DFT results

## monoclinic TaRu6Al5 (space group C2/m, #12), Ni-for-Ru substitution (next to 7 Al, 6 Ru and 1 Ta), substituted fraction x = 1/18
DFT (r2SCAN) results
density of states within about 0.4 eV of the Fermi energy: 0.551 states/eV per atom

## rhombohedral Ga5N2P2Sb (space group R3m, #160), (11-20) surface, film thickness 7.3 Å
DFT (r2SCAN) results
surface energy: 0.27 J/m2

## tetragonal BaPt2Zn2 (space group I4/mmm, #139), (100) surface, film thickness 10.8 Å
DFT-PBEsol results
surface energy: 0.99 J/m2

## tetragonal AgGaTe2 (space group I-42d, #122)
B1WC results
computed maximum gap around the Fermi energy: 1.086 eV
computed occupied-unoccupied gap: 1.086 eV
measured: band gap 1.15 eV

## α-Sr2VO4 (space group I4/mmm), Pt substituting for V, 1 in 5
hybrid DFT (HSE06) results
density of states within about 0.4 eV of the Fermi energy: 0.000 states/eV per atom
total spin moment ms of the cell: 4 Bohr magnetons
highest spin moment of any atom: 0.805 Bohr magnetons

## tetragonal IrRh3 (space group I4/mmm, #139), (100) surface, film thickness 9.5 Å
DFT-PBEsol results
remark: doubtful
density of states within about 0.2 eV of the Fermi energy: 1.406 states/eV per atom

## tetragonal Mg2HfZrRh2Ga2 (space group P-4m2, #115)
MS0 results
density of states within about 0.4 eV of the Fermi energy: 0.428 states/eV per atom
energy relative to the composition-weighted average of MgHfRhGa and MgZrRhGa in their F-43m forms: -2.680 meV/atom

## trigonal GaB3N3P (space group P3m1, #156), (11-20) surface, film thickness 7.2 Å
hybrid DFT (HSE06) results
computed band gap Eg: 1.46 eV